Simulation summary

GaAlBSb3 (Imm2) was studied in PBEsol (remark: without LO-TO splitting), where its highest-frequency Γ mode without LO–TO splitting equals 494 cm-1.

Gd2Si2O7 (#12) (-0.75% biaxial strain in the (100) plane) was studied in HSE06 (remark: without LO-TO splitting), where its highest-frequency Γ mode without LO–TO splitting equals 1068 cm-1.

Within r2SCAN+D3(BJ), NbSnPtS6 (niobium tin platinum sulfide) (#156) (remark: without LO-TO splitting) is found to have a highest-frequency Γ mode without LO–TO splitting of 384 cm-1.

Within PBEsol, Ti4Mo (I4/m) (remark: without LO-TO splitting) is found to have a highest-frequency Γ mode without LO–TO splitting of 264 cm-1.

Within PBEsol, Ag4H3F (I4/mmm) (remark: without LO-TO splitting) is found to have a highest-frequency Γ mode without LO–TO splitting of 1714 cm-1.

Within PBEsol, AlB3P2As2 (#35) (on the lattice of AlB3P2Sb2) (remark: without LO-TO splitting) is found to have a highest-frequency Γ mode without LO–TO splitting of 594 cm-1.

Within SevenNet-0 (machine-learned potential), Mg2WO5 (magnesium tungsten oxide) (#63) (remark: without LO-TO splitting) is found to have a highest-frequency Γ mode without LO–TO splitting of 848 cm-1.

Sn4GeSe5 (R-3m) was studied in MACE-MPA-0 (machine-learned potential) (remark: without LO-TO splitting), where its highest-frequency Γ mode without LO–TO splitting equals 158 cm-1.

Within LDA+U, K2ZrTeO6 (#225) (remark: without LO-TO splitting) is found to have a highest-frequency Γ mode without LO–TO splitting of 848 cm-1.

Within PBEsol, fluorite-type BaF2 (-2% biaxial strain in the (001) plane) (remark: without LO-TO splitting) is found to have a highest-frequency Γ mode without LO–TO splitting of 258 cm-1. Experimentally, unstrained BaF2 (fluorite, Fm-3m) has a highest zone-centre phonon of 240.9 cm⁻¹ (single crystal, 300 K, Raman spectroscopy).

Within PBEsol, IrSi (P4/nmm) (remark: without LO-TO splitting) is found to have a highest-frequency Γ mode without LO–TO splitting of 390 cm-1.

RbNaS (F-43m) was studied in PBEsol (remark: without LO-TO splitting), where its highest-frequency Γ mode without LO–TO splitting equals 169 cm-1.

Within MACE-MPA-0 (machine-learned potential), intermetallic LaPdGa (#187) (remark: without LO-TO splitting) is found to have a highest-frequency Γ mode without LO–TO splitting of 159 cm-1.

Within MACE-MPA-0+D3(BJ) (machine-learned potential), Zn2Ge2P2SbAs (#1) (+0.8% biaxial strain in the (001) plane) (remark: without LO-TO splitting) is found to have a highest-frequency Γ mode without LO–TO splitting of 349 cm-1.

Within HSE06, TaCo2As2 (tantalum cobalt arsenide) (#164) (remark: without LO-TO splitting) is found to have a highest-frequency Γ mode without LO–TO splitting of 313 cm-1.

Within r2SCAN+D3(BJ), Br3F (#36) (at 4 GPa) (remark: without LO-TO splitting) is found to have a highest-frequency Γ mode without LO–TO splitting of 398 cm-1.

Within r²SCAN, intermetallic CaZr2Ir2 (#139) (-1.5% biaxial strain in the (001) plane) (remark: without LO-TO splitting) is found to have a highest-frequency Γ mode without LO–TO splitting of 244 cm-1.

HfMnGa (I4mm) was studied in r²SCAN (remark: without LO-TO splitting), where its highest-frequency Γ mode without LO–TO splitting equals 239 cm-1.

tetragonal YSi2 (-1.5% uniaxial strain along [100]) was studied in PBEsol (remark: without LO-TO splitting), where its highest-frequency Γ mode without LO–TO splitting equals 446 cm-1.

Within PBEsol, CdPb4Te5 (I4/mmm) (remark: without LO-TO splitting) is found to have a highest-frequency Γ mode without LO–TO splitting of 124 cm-1.

MgGa2O4 (Cmcm) was studied in r2SCAN+D4 (remark: without LO-TO splitting), where its highest-frequency Γ mode without LO–TO splitting equals 728 cm-1. Experiment gives MgGa2O4 (alloy, Fd-3m) a highest zone-centre phonon of 752.2 cm⁻¹ (Raman).

Within PBEsol, AsTaO4 (#36) (remark: without LO-TO splitting) is found to have a highest-frequency Γ mode without LO–TO splitting of 905 cm-1.

Au2Cu2SnSb (gold copper tin antimonide) (#160) was studied in PET-OMAD-S (machine-learned potential) (remark: without LO-TO splitting), where its highest-frequency Γ mode without LO–TO splitting equals 186 cm-1.

Within PBEsol, Hf3TiO8 (C2/m) (-1.6% biaxial strain in the (001) plane) (remark: without LO-TO splitting) is found to have a highest-frequency Γ mode without LO–TO splitting of 801 cm-1.

LiIrS2 (lithium iridium sulfide) (#164) was studied in HSE06 (remark: without LO-TO splitting), where its highest-frequency Γ mode without LO–TO splitting equals 347 cm-1.

SnSe (tin selenide) (#156) (-1.2% biaxial strain in the (0001) plane) was studied in r2SCAN+rVV10 (remark: without LO-TO splitting), where its highest-frequency Γ mode without LO–TO splitting equals 210 cm-1.

SnSe2 (I4/mmm) was studied in r2SCAN+rVV10 (remark: without LO-TO splitting), where its highest-frequency Γ mode without LO–TO splitting equals 146 cm-1.

Within MACE-MPA-0+D3(BJ) (machine-learned potential), BaCaBiPO6 (#146) (remark: without LO-TO splitting) is found to have a highest-frequency Γ mode without LO–TO splitting of 705 cm-1.

Within SevenNet-0 (machine-learned potential), Cd2ZnTe3 (cadmium zinc telluride) (#156) (+1% biaxial strain in the (0001) plane) (remark: without LO-TO splitting) is found to have a highest-frequency Γ mode without LO–TO splitting of 156 cm-1.

MgZr3N (magnesium zirconium nitride) (#47) (-3.6% uniaxial strain along [100], other dimensions held) was studied in PET-OMAD-S (machine-learned potential) (remark: without LO-TO splitting), where its highest-frequency Γ mode without LO–TO splitting equals 607 cm-1.

A15 V3Ir (Pm-3n) (+1.2% biaxial strain in the (111) plane) was studied in PBEsol (remark: without LO-TO splitting), where its highest-frequency Γ mode without LO–TO splitting equals 326 cm-1.

In3Al3As2Sb4 (P3m1) (on the lattice of In3Al3P2Sb4) was studied in PET-MAD-S 1.6 (machine-learned potential) (remark: without LO-TO splitting), where its highest-frequency Γ mode without LO–TO splitting equals 357 cm-1.